Simulation summary

According to PBE, the (001) surface of rock-salt ScN (Fm-3m) (13.5 Å film) has an electron affinity of 3.6 eV. At the PBEsol level, neutral V_P (site 1 of 5) in Ga4Al2P5As (Pmm2, no. 25) (relative to the pure elements, supercell of 48 atoms) shows a defect formation energy of 3.5 eV. According to vdW-DF-cx, the (110) surface of zinc-blende CdS (F-43m) (8.4 Å film) has an ionization energy of 6.1 eV. As measured, CdS (phase not stated) has an ionisation energy of 6.7 eV (single crystal, (110) face, 1x1 surface). According to LDA, the (1 1 1) surface plane of gold (Au) (7.2 Å thick) has a work function of 5.6 eV. When it is measured, the work function is 5.31 eV ((111) face). At the GFN1-xTB (tight binding) level, Si5C (I-4m2, no. 119) shows a density of states within about 0.4 eV of the Fermi level of 0.087 states/eV per atom. At the PBE level, neutral V_Hf in hafnium titanate (HfTiO4) (Pmn2_1, no. 31) (relative to the pure elements, supercell of 24 atoms) shows a defect formation energy of 16.7 eV. At the PET-MAD-S 1.6 (machine-learned potential) level, WMoC (P3m1, no. 156) shows a lowest optical phonon at the zone centre (negative if imaginary) of 142.3 cm⁻¹. According to PBEsol, the (0 1 0) surface plane of PdNiSi2 (Pmn2_1, no. 31) (16.1 Å thick) has a work function of 4.8 eV.